First-principles data

Formula; Symmetry; Case; Theory; Remark; Volume per atom [A^3/atom]; experiment
hcp Mg; -; under biaxial strain of -2.4% in the (11-20) plane; DFT (r2SCAN); -; 21.7; unstrained Mg (P63/mmc): volume 23.24 Å³/atom (diffraction)
4H-Au; P63/mmc; -; vdW-DF2; -; 20.7; Au (Fm-3m): volume 16.96 Å³/atom (diffraction)
Si7C; P-43m; -; Tersoff (force field); -; 17.0; -
Cd2Zr; P63/mmc; -; SevenNet-l3i5 (machine-learned potential); -; 22.0; -
SnZnO2; P4/nmm; P = 8 GPa; DFT (LDA); -; 14.9; -
NiCo3RuSi10; Cm; P = 12 GPa; DFT-PBEsol; -; 12.3; -
SiC; Pmm2; under biaxial strain of +4.5% in the (100) plane; SevenNet-0 (machine-learned potential); doubtful: it relaxed to a cell whose proportions differ from the given one's by over 8%; 11.2; unstrained SiC (51-layer polytype, R3m): volume 10.34 Å³/atom (diffraction)
ZnCdMg2O4; P3m1; under biaxial strain of +1% in the (11-20) plane; DFT-PBEsol; -; 13.0; -